First-principles data

VAl3N (space group Pm-3m), on the lattice of VFe3N
functional: PBE
DOS within ~0.2 eV of E_F: 0.800 states/eV per atom
largest local spin magnetic moment μ_spin: 0.594 Bohr magnetons

ordered Mg₀.₂Zn₀.₈O (space group I-4m2, #119), (100) biaxial strain, ε = -3%
functional: rigid-ion Morse (force field)
average volume per atom: 11.4 Å3/atom

marcasite-type iron diselenide, (010) biaxial strain, ε = +1%
functional: PBE
strain-induced change in total energy: 2.846 meV per atom
average in-plane normal stress (+ tensile, − compressive): 2.817 GPa

simple cubic selenium
functional: LDA
average volume per atom: 21.3 Å3/atom
experiment: Se (P21/c): volume 30.28 Å³/atom (diffraction)

Y₃Sc₂In₃N₈ (space group Pm, #6), +3% axial strain along [010] at fixed cross-section
functional: HSEsol
calculated energy band gap: 2.13 eV

Sc₂GeSiO₇ (space group Cm, #8)
functional: rigid-ion Morse (force field)
B_0: 161 GPa

ordered ZnS₀.₅Se₀.₅ (space group Pmn2₁, #31)
functional: PBE+D3(BJ)
enthalpy of formation: -0.75 eV/atom

MnFe₂Ni₉ (space group P-3m1, #164), (0001) biaxial strain, ε = +1.5%
functional: MEAM (force field)
average volume per atom: 11.5 Å3/atom

Sc2GeSb2S7 (space group P-3m1)
functional: r²SCAN
remark: doubtful: it includes the strain energy of another functional's geometry
enthalpy of formation: -1.01 eV/atom

cubic perovskite yttrium orthoaluminate
functional: PBEsol
m_h* (harmonic average over directions): 0.727 mₑ

ordered CuTa₀.₅Nb₀.₅O₃ (space group R-3, #148)
functional: PBEsol
calculated energy band gap: 0.51 eV

calcium fluoride (space group Fm-3m, #225), at 2.5 GPa
functional: PBEsol
average volume per atom: 13.0 Å3/atom
experiment: CaF2 (Fm-3m) at ambient pressure: volume 13.58 Å³/atom (diffraction)

C11b TaNi₂
functional: PBE
average volume per atom: 13.3 Å3/atom
experiment: volume 13.23 Å³/atom (diffraction)

4H-silicon carbide (space group P6₃mc, #186), (11-20) biaxial strain, ε = -1.6%
functional: GFN1-xTB (tight binding)
calculated energy band gap: 2.33 eV
experiment: unstrained SiC (4H, P63mc): band gap 3.23 eV (approximate)

Hf2VN3 (space group I4/mmm)
functional: PBEsol
near-E_F spin polarization: 27.12 %
largest local spin magnetic moment μ_spin: 0.723 Bohr magnetons

sinoite (disilicon dinitride oxide), -1.2% [100] uniaxial strain
functional: PBEsol
m_e*: 0.64 mₑ

zinc-blende gallium nitride (space group F-43m, #216), (110) biaxial strain, ε = +1.2%
functional: PBE
average volume per atom: 12.1 Å3/atom
experiment: unstrained GaN (P63mc): volume 11.52 Å³/atom (diffraction)

Pt2NiCu9 (space group P4/mmm)
functional: PBEsol
average volume per atom: 12.0 Å3/atom

mercury thiogallate (space group Ama2, #40), (001) plane strained biaxially by +2.4%, remaining dimensions unchanged
functional: r²SCAN
average in-plane normal stress (+ tensile, − compressive): 1.917 GPa

PbSrRu₂O₆ (space group Imm2, #44)
functional: LDA
calculated energy band gap: 0.00 eV

InScZnO₄ (space group R3m, #160)
functional: LDA
C13: 105.8 GPa
C33: 243.4 GPa
C44: 53.68 GPa
polycrystalline Poisson's ratio ν (Hill average): 0.351
speed of sound (longitudinal, polycrystalline): 6.608 km s⁻¹
transverse sound velocity v_t of the polycrystalline aggregate: 3.168 km s⁻¹

AlBN₂ (space group P3m1, #156), (0001) plane strained biaxially by -4.5%, remaining dimensions unchanged
functional: PBEsol
calculated energy band gap: 2.97 eV

ordered InP₀.₈As₀.₂ (space group R3m, #160)
functional: PBE
B_0: 57 GPa

Ga₃NSe₃ (space group P-62m, #189), at 1.5 GPa
functional: PBE+D3(BJ)
m_h* (harmonic average over directions): 1.188 mₑ

PbClI (space group F-43m, #216)
functional: PBEsol
remark: doubtful: the cell is unstable against strain in DFT
C11: 61.08 GPa
C12: 22.00 GPa
C44: -12.09 GPa

palladium bromide, atomically thin sheet, in the NiBr₂ lattice
functional: r²SCAN
DOS within ~0.2 eV of E_F: 1.960 states/eV per atom

niobium disulfide, atomically thin sheet
functional: PBE
enthalpy of formation: -1.02 eV/atom

YAlSi2O7 (space group C2), on the lattice of YScSi2O7
functional: PBEsol
calculated direct band gap: 4.050 eV

ScInAl2N4 (space group I-4), +2.4% uniaxial strain along [001], other dimensions held
functional: PBEsol
strain-induced change in total energy: 4.485 meV per atom
axial stress under uniaxial loading (tensile positive): 4.814 GPa

ReSSe (space group P-6m2)
functional: rev-vdW-DF2
average volume per atom: 18.9 Å3/atom

ordered Ga₀.₅Al₀.₅P (space group Pmn2₁, #31), in the GaAlAs₂ lattice
functional: r²SCAN
m_h* (harmonic average over directions): 0.260 mₑ

ordered Sn₀.₇₅Si₀.₂₅S₂ (space group Pmmm, #47)
functional: SevenNet-0 (machine-learned potential)
remark: doubtful: it relaxed to a cell whose proportions differ from the given one's by over 8%
average volume per atom: 24.1 Å3/atom